CsCrCl3 (I4/mcm) by DFT (r2SCAN) => volume 25.9 Å³/atom [measured: CsCrCl3 (P63mc): volume 28.38 Å³/atom (diffraction)]
K2P4O11 (No. 5) by DFT (r2SCAN) => formation energy -2.32 eV/atom
Cs2NaMnO4 (P21/m) by r2SCAN+U (remark: the magnetic order is undecided) => largest atomic moment 1.54 μB, magnetisation 0.15 T, lead of parallel spins over the best other order 0.0 meV per magnetic atom
As3S6I (No. 2) by r2SCAN+D4 => density 3.11 g/cm³, energy above competing phases 96 meV/atom
(H3O)Na3(SO4)2·H2O (No. 1) by hybrid DFT (HSE06) => computed band gap 6.99 eV
Cs2Ga2GeAs4 (C2/c) by DFT (r2SCAN) => formation energy -0.48 eV/atom
BaK4P2 (No. 166) by r2SCAN+rVV10 => formation energy -0.52 eV/atom
orthorhombic SiS2 (Ibam) by diffusion Monte Carlo on cohesion (with LDA's fixed nodes, against r2SCAN) => correction by diffusion Monte Carlo to the cohesive energy 0.00 eV per atom
Cs3AuBr2 (Immm) by r2SCAN+rVV10 => formation energy -1.42 eV/atom
Al2Tm5Si (No. 140) by DFT (r2SCAN) (remark: 4f moments left out) => magnetic moment 0.00 μB/atom
SnPdI6 (No. 163) by r2SCAN+rVV10 => formation energy -0.23 eV/atom
VFeF6 (No. 225) by r2SCAN+U => volume 14.4 Å³/atom